First-principles data

Task: estimate the r2SCAN result for La2PtIn8 [P4/mmm].
Answer: La 5d projected DOS at the Fermi level (states/eV per La atom) 0.49, La 4f projected DOS at the Fermi level (states/eV per La atom) 0.13, Pt 5d projected DOS at the Fermi level (states/eV per Pt atom) 0.19, In 5s projected DOS at the Fermi level (states/eV per In atom) 0.066 and In 5p projected DOS at the Fermi level (states/eV per In atom) 0.25

Task: estimate the HSE06 result for ordered Cd0.25Zn0.75O [Pmn21].
Answer: calculated minimum vertical gap between the valence and conduction bands 1.99 eV and calculated band gap in the presence of spin-orbit coupling 1.97 eV
Measurements on Cd0.25Zn0.75O (alloy, P63mc) find a band gap of 2.46 eV (film, near-band-edge luminescence).